First-principles data

We ran evGW0 on orthorhombic BaCaTe3Zn in #62 and found that its calculated band gap is 2.93 eV.

We ran DFT-HSE06 on marcasite-type As2Os and found that its calculated band gap is 1.27 eV. As measured, it has an optical gap of 0.9 eV (at 300 K, by optical reflection, on a polycrystal).

When PtGa2V2Te7 in R3m is calculated with DFT-HSE06, the calculated band gap is 0.86 eV.

When strontium-intercalated graphite (C6Sr) is calculated with DFT-r2SCAN, the calculated band gap is 0.00 eV. As measured, it has a band gap of 0 eV (a metal, no gap).

When orthorhombic CrO5Y2 in #62 is calculated with DFT-HSE06, the calculated band gap is 2.95 eV.

When trigonal Co2Ga3Li in #164 is calculated with DFT-r2SCAN, the calculated band gap is 0.00 eV.

When tetragonal BiLa3O4TeTh in #99 is calculated with DFT-HSE06, the calculated band gap is 0.33 eV.

When orthorhombic OSn in #19 is calculated with DFT-HSE06, the calculated band gap is 1.25 eV. Experiment gives OSn (P4/nmm) a band gap of 0.7 eV.

When cubic Cu3Ge5P6 in #217 is calculated with DFT-HSE06, the calculated band gap is 1.13 eV.

When rhombohedral Nb3O12PbRbW in #160 (start: HSE06) is calculated with G₀W₀@HSE06 with spin-orbit coupling, the calculated band gap is 4.07 eV.

When Tl4SiS4 in Cc is calculated with HSEsol, the calculated band gap is 2.42 eV. In experiments on Tl4SiS4 (phase not stated), the band gap is 2.2 eV.

We ran DFT-HSE06 on tetragonal HgO3Ta in #92 and found that its calculated band gap is 4.05 eV.

When rhombohedral B2GaLaO6 in #148 is calculated with DFT-HSE06, the calculated band gap is 6.74 eV.

When monoclinic MgO5Ti2 in #9 is calculated with DFT-HSE06, the calculated band gap is 4.61 eV. Measurements on MgO5Ti2 (pseudobrookite, Cmcm) find a band gap of 3.4 eV.

When wurtzite TeZn is calculated with HSEsol, the calculated band gap is 2.27 eV. In experiments on TeZn (P63mc), the band gap is 2.3 eV (nanostructure, micro-photoluminescence of single nanowires at room temperature).

When triclinic HfN2Nb2O6Ti in #2 is calculated with DD-RSH-CAM with spin-orbit coupling, the calculated band gap is 3.64 eV.

We ran DFT-HSE06 on tetragonal BeCN2 in #122 and found that its calculated band gap is 5.76 eV.

When Be2TeSe in P-4m2 is calculated with HSEsol, the calculated band gap is 2.47 eV.

When LaAuGe in P63mc is calculated with DFT-r2SCAN, the calculated band gap is 0.00 eV.

We ran DFT-HSE06 on rhombohedral Al9Bi2CaSb7Te in #160 and found that its calculated band gap is 1.13 eV.

When tetragonal Be31O32Zn in #115 is calculated with DFT-HSE06, the calculated band gap is 8.45 eV.

We ran r2SCAN+rVV10 on tetragonal Ag3CuMg4Sb4 in #120 and found that its calculated band gap is 0.17 eV.

When tetragonal Bi4F9Mg2NaO4 in #139 is calculated with DFT-HSE06, the calculated band gap is 4.46 eV.

When rhombohedral Ag2Cr3Hf4O24Si3 in #155 is calculated with DFT-HSE06, the calculated band gap is 2.80 eV.

When monoclinic N5PSi2Zn in #4 is calculated with DFT-HSE06, the calculated band gap is 4.95 eV.

We ran G₀W₀@HSE06 with spin-orbit coupling on orthorhombic AsGa2Sb in #31 (start: HSE06) and found that its calculated band gap is 0.82 eV. When GaAs0.5Sb0.5 (alloy, F-43m) is measured, the band gap is 0.81 eV.

We ran r2SCAN+rVV10 on KCdCl3 in Pnma and found that its calculated band gap is 3.30 eV.

We ran DFT-HSE06 on rhombohedral Ge4Se5Zn in #160 and found that its calculated band gap is 0.97 eV.

When Ag2ZnSiTe4 in I-4 is calculated with DFT-HSE06, the calculated band gap is 1.53 eV.

We ran DFT-HSE06 on cubic Ba8O24TiZr7 in #221 and found that its calculated band gap is 4.22 eV.

When rhombohedral BrMo3S3 in #148 is calculated with optB86b-vdW, the calculated band gap is 0.00 eV. Experiment gives it a band gap of 0 eV (PbMo6S8 type, a metal, no gap).

We ran r2SCAN+rVV10 on orthorhombic AsGa7N8 in #36 and found that its calculated band gap is 1.96 eV.